crystal	space group	system	measured	functional	remark	result
ordered PbS0.5Se0.5	I4_1/amd	at 3 GPa	PbS0.5Se0.5 (alloy, Fm-3m) at ambient pressure: band gap 0.33 eV (300 K)	HSE06	-	calculated bandgap energy 0.59 eV
Zn2SnSe4	P-42m	-	-	r2SCAN+D3(BJ)-ATM	doubtful	static relative permittivity 10.5
TiW2C2	Immm	-	-	PBEsol	without LO-TO splitting	highest optical phonon frequency at Γ 708 cm-1
KScSe2	R-3m	-	-	TM	-	average volume per atom 25.6 Å³/atom
ScGaAlN3	I4mm	-	-	r2SCAN	doubtful	electron effective mass 0.31 m_0
Pd3AgCu2	P-3m1	-	-	r2SCAN+SOC	-	density of states within about 0.2 eV of the Fermi energy 0.448 states/eV per atom
Zn2CdHgS3Se	Amm2	+2.25% biaxial strain in (100), no Poisson relaxation	-	Stillinger-Weber (force field)	-	lowest optical-branch frequency at the BZ center (negative for an imaginary mode) 64.70 cm-1
CoCuAl4	R-3m	-	-	r2SCAN	-	density of states within about 0.2 eV of the Fermi energy 0.462 states/eV per atom; Drude plasma energy ħω_p averaged over directions 6.306 eV; Drude plasma frequency for light polarized in the basal plane 6.653 eV; intraband plasma frequency ωp (E ∥ c) 5.548 eV; direction-averaged resistivity scaling figure of merit (ρ0λ) 9.543 10⁻¹⁶ Ω m²; basal-plane ρλ 8.809 10⁻¹⁶ Ω m²
CuTl2PS2	I-4m2	-	-	AM05	-	calculated bandgap energy 0.00 eV
Hg4Bi7Sb	P3m1	-	-	r2SCAN	-	average volume per atom 33.3 Å³/atom
Li2TlAsS4	I-42m	-	-	OFR2	doubtful	harmonic mean of the directional hole effective masses 0.768 m_0
Ga2AlPSb2	P3m1	uniaxial strain ε = -0.75% along [1-100]	-	r2SCAN	-	lattice constant a 4.171 angstrom; c 10.32 angstrom; ρ 4.688 g/cm^3; mean nearest-neighbour (NN) spacing 2.504 angstrom; minimum first-shell distance around P 2.359 angstrom; maximum distance from P to its first-shell neighbors 2.514 angstrom